DFT results

PBE+D3(BJ) predicts that Al₃Se₂S [Cm] has a computed minimum direct band gap of 1.559 eV.
PBEsol0 predicts that ordered Sn₀.₅Si₀.₅C [P3m1] (biaxial ε∥ = -2.25%, (0001) plane) has a computed minimum direct band gap of 4.556 eV.
MACE-MPA-0 (machine-learned potential) predicts that HgBa₂CuO₄ [P4/mmm] (uniaxial strain ε = +0.5% along [100]) has an elastic strain energy of 0.151 meV per atom and a longitudinal stress in uniaxial tension (+) or compression (−) of 0.517 GPa.
rigid-ion Morse (force field) predicts that Sc₂O₃ (scandium oxide) [R3̄c] (uniaxial strain ε = -2% along [0001]) has a volume of 12 Å3/atom. Measurements on unstrained Sc2O3 (Ia-3) find a volume of 11.96 Å³/atom (diffraction).
r2SCAN predicts that GeSi₂O₆ [C222] (uniaxial strain ε = -0.5% along [001]) has a maximum distance from Ge to its first-shell neighbors of 1.726 Å and an average strain perpendicular to the loading direction of 0.229 %.
PBEsol gives GaAl₂N₃ [P3m1] (ordered, space group P3m1, 17% unlike pairs) a lattice parameter along the a axis of 3.136 Å, a lattice parameter c of 15.17 Å, a volumetric mass density of 4.259 g cm⁻³ and a mean distance to the closest neighbouring atom of 1.906 Å.
r2SCAN predicts that ordered SrZr₀.₅Ti₀.₅O₃ [Pmm2] (at 6 GPa) (remark: doubtful) has a hole effective mass (harmonic mean over directions) of 1.311 m0.
r2SCAN predicts that NbVC [P3m1] has a volume of 13 Å3/atom.
vdW-DF-cx gives Ru₃Ir [P3̄m1] (+2% equibiaxial strain in (112̄0), other strain components zero) a mean density of states in a window of roughly ±0.2 eV centred on EF of 0.902 states/eV per atom.
LDA predicts that B20 ruthenium monosilicide has a frequency of the lowest Γ-point optical mode (negative values denote imaginary frequencies) of 163.1 cm-1.
PBE+D3(BJ) predicts that Sb2OS2 [P4/nmm] has a volumetric mass density of 5.472 g cm⁻³, a mean distance to the closest neighbouring atom of 2.425 Å, a lattice parameter along the a axis of 3.832 Å, a lattice parameter c of 13.37 Å and an average first-shell bond length around the S site of 2.661 Å. When Sb2OS2 (kermesite, P-1) is measured, the density is 4.6 g/cm³ (specific gravity of natural mineral).
LDA gives ordered K₀.₅Na₀.₅H₂N [Pm] (remark: doubtful) a hole effective mass (harmonic mean over directions) of 1.085 m0.
PBE gives Ba₂RuVO₆ [P4/mmm] (+2% [110] uniaxial strain, lateral dimensions fixed) a mean density of states in a window of roughly ±0.2 eV centred on EF of 0.338 states/eV per atom, a largest atomic spin magnetic moment of 1.005 μ_B, an elastic strain energy of 4.225 meV per atom and a longitudinal stress in uniaxial tension (+) or compression (−) of 5.392 GPa.
PBE+D3(BJ) predicts that ordered ZnS₀.₅Se₀.₂₅Te₀.₂₅ [P3m1] (remark: doubtful: it includes the strain energy of another functional's geometry) has an E_form of -0.6 eV/atom.
MACE-MPA-0 (machine-learned potential) gives KBiZr₂O₆ [C2/m] (biaxial ε∥ = -0.75%, (010) plane) an elastic strain energy of 1.045 meV per atom and a mean in-plane stress σ∥ (positive = tensile) of -1.173 GPa.
MACE-MPA-0+D3(BJ) (machine-learned potential) gives layered hexagonal AlN [P63/mmc] (+1.2% uniaxial strain along [0001]) a volume of 10 Å3/atom. In experiments on unstrained AlN (P63mc), the volume is 10.43 Å³/atom (diffraction).
rev-vdW-DF2 gives NbMoSe₄ [P6̄m2] (biaxial ε∥ = +1.5%, (0001) plane) an out-of-plane strain ε⊥ for the (0001) orientation of -0.629 %.
GLLB-SC predicts that ordered Cd₀.₂₅Mg₀.₅Zn₀.₂₅S₀.₇₅Se₀.₂₅ [Cm] (biaxial ε∥ = -1.2%, (001) plane) has a computed VBM–CBM gap of 3.8 eV.
PET-MAD-S 1.6+D3(BJ) (machine-learned potential) predicts that Y₃Sc₅N₈ [Cmm2] has an E_form of -2.2 eV/atom.
mBJ+SOC predicts that YSeH [P-6m2] (+0.5% biaxial strain in the (0001) plane) has an average electron effective mass of 0.31 m0.
PBE predicts that sapphire (alumina) has a frequency of the lowest Γ-point optical mode (negative values denote imaginary frequencies) of 286.7 cm-1 and an orientationally averaged electronic relative permittivity εr,∞ of 3.261. Measurements on Al2O3 (R-3c) find an electronic permittivity of 3.1 (single crystal, 300 K).
HSE06@PBE gives LaBiAl2O6 [P4/mmm] a computed VBM–CBM gap of 4.6 eV.
r2SCAN gives hexagonal yttrium orthoaluminate [P6₃/mmc] (uniaxial strain ε = -0.8% along [11̄00]) a lattice parameter along the a axis of 3.432 Å, a lattice parameter c of 11.42 Å, a volumetric mass density of 4.647 g cm⁻³, a mean distance to the closest neighbouring atom of 1.927 Å, a distance from yttrium to the closest atom in its first coordination shell of 2.244 Å and a maximum distance from Y to its first-shell neighbors of 2.249 Å. Experiment gives YAlO3 (orthorhombic, Pnma) a density of 5.35 g/cm³ (single crystal, undoped). Experiment gives unstrained YAlO3 (hexagonal, P63/mmc) a = 3.678, c = 10.52 Å.
PBE predicts that MgZn₂S₂Se [P3m1] (biaxial ε∥ = -3%, (0001) plane) has a lattice parameter along the a axis of 3.860 Å, a lattice parameter c of 9.937 Å, a volumetric mass density of 3.860 g cm⁻³, a mean distance to the closest neighbouring atom of 2.375 Å, a distance from magnesium to the closest atom in its first coordination shell of 2.406 Å and a maximum distance from Mg to its first-shell neighbors of 2.467 Å.